Simulation summary

[PBE] VMoN2 (space group P63/mmc), (0001) plane strained biaxially by -1.6%: volume = 9.1 Å³/atom
[PBEsol] ZrAlFe4 (space group Pmma), spin-unpolarized: volume = 12.4 Å³/atom
[r2SCAN+D3(BJ)] PbGeBr6 (space group P312): volume = 34.8 Å³/atom
[MACE-MPA-0 (machine-learned potential)] Y2Mn2O3S3 (space group P-4m2): volume = 17.2 Å³/atom
[GFN1-xTB (tight binding)] TiO2 (space group P3121), -1% uniaxial strain along [0001]: volume = 17.0 Å³/atom [experiment: unstrained TiO2 (P42/mnm): volume 10.40 Å³/atom (diffraction)]
[PBEsol] SnGeSi2Se8 (space group Imm2): volume = 23.2 Å³/atom
[PBE+U] Li2Eu2Fe15 (space group R-3m): volume = 13.9 Å³/atom
[PBE] TiSiO4 (space group P-3m1): volume = 20.6 Å³/atom
[rigid-ion Morse (force field)] Mg2ZnO3 (space group P-3m1), +1% biaxial strain in the (0001) plane: volume = 9.5 Å³/atom
[PBEsol] GaPN2O (space group Cm), (001) plane strained biaxially by -1.5%: volume = 11.5 Å³/atom
[r²SCAN] NbVO5 (space group Pmn21), -2% uniaxial strain parallel to [010]: volume = 12.9 Å³/atom
[r²SCAN] K2TaNbS6 (space group R3m), at 4 GPa: volume = 22.2 Å³/atom
[PET-OMAD-S (machine-learned potential)] Ti3C2Ge (space group P63/mmc), -3% uniaxial strain along [1-100]: volume = 11.8 Å³/atom
[PET-MAD-S 1.6 (machine-learned potential)] SnSi5C6 (space group Pm), (001) plane strained biaxially by -1.5%: volume = 11.0 Å³/atom
[PET-OMAD-S (machine-learned potential)] α-MoSi2, +0.8% uniaxial strain parallel to [110]: volume = 13.3 Å³/atom [experiment: unstrained MoSi2 (I4/mmm): volume 13.42 Å³/atom (diffraction)]
[PBE+D4] cinnabar HgTe: volume = 30.3 Å³/atom [experiment: HgTe (F-43m): volume 33.50 Å³/atom (diffraction)]